DFT results

According to PBE+D3(BJ), In₅P₃As₂ (Cm, monoclinic) (remark: doubtful: it includes the strain energy of another functional's geometry) has an energy of formation of -0.2 eV/atom.
According to DFT (r2SCAN), CaAg (Cmcm) has an energy of formation of -0.3 eV/atom. In experiments on it, the formation enthalpy is -56 kJ/mol (alpha-TlI type, solution calorimetry).
According to r2SCAN+rVV10, Zr₂AlC MAX phase ((0001) biaxial strain, ε = -2%) has a density of states within about 0.2 eV of the Fermi level of 0.323 states/eV per atom.
According to rev-vdW-DF2, Ni₂OSBr₂ (Pmm2, orthorhombic) (under 1.5 GPa) has a net moment of 0.1 μB/atom.
At the r2SCAN+D3(BJ) level, Au₂AgSn (Amm2, orthorhombic) (uniaxial [001] strain of +4.5%) (remark: doubtful) shows an energy relative to the unstrained cell of 2.430 meV/atom.
According to SCAN, V₃MoO₆ (R3, rhombohedral) (in the Nb₃MoO₆ lattice) (remark: doubtful) has a density of states within about 0.2 eV of the Fermi level of 0.463 states/eV per atom, a spin polarisation near the Fermi level of 78.20 % and a largest spin moment on one atom of 2.009 μB.
According to DFT (PBE), PbZnSSe (Pmm2, orthorhombic) (remark: doubtful: the gap is so narrow that the bands may be inverted) has a mean electron mass of 0.33 m_e.
At the DFT (PBEsol) level, ScCo₆InN₂ (P4/mmm, tetragonal) ((001) biaxial strain, ε = -3%) shows a density of states within about 0.2 eV of the Fermi level of 0.744 states/eV per atom, a spin polarisation near the Fermi level of -17.53 %, a largest spin moment on one atom of 0.807 μB, an energy relative to the unstrained cell of 26.82 meV/atom and a mean in-plane stress, positive in tension of -13.37 GPa.
At the DFT (PBE) level, ZrTaN₂ (P6̄m2, hexagonal) (uniaxial [112̄0] strain of -0.75%) shows a density of states within about 0.2 eV of the Fermi level of 0.365 states/eV per atom, a mean Fermi velocity of 4.436 10⁵ m/s, an energy relative to the unstrained cell of 0.882 meV/atom and a uniaxial stress, positive in tension of -3.462 GPa.
At the DFT (PBE) level, RuCoSn₂ (P2₁, monoclinic) ((010) biaxial strain, ε = +1%) shows a net moment of 0.3 μB/atom.
According to DFT (PBE), InHF₂ (P4/mmm, tetragonal) ((001) biaxial strain, ε = -1.5%) has a lattice constant a of 4.190 Å, a lattice constant c of 3.722 Å, a density of 3.908 g/cm³, a mean distance to the nearest neighbour of 1.978 Å, a shortest distance from F to its first shell of neighbours of 2.095 Å and a longest distance from F to its first shell of neighbours of 2.095 Å.
According to DFT (r2SCAN), MgSn3O4 (P4mm) has a mean electron mass of 0.47 m_e.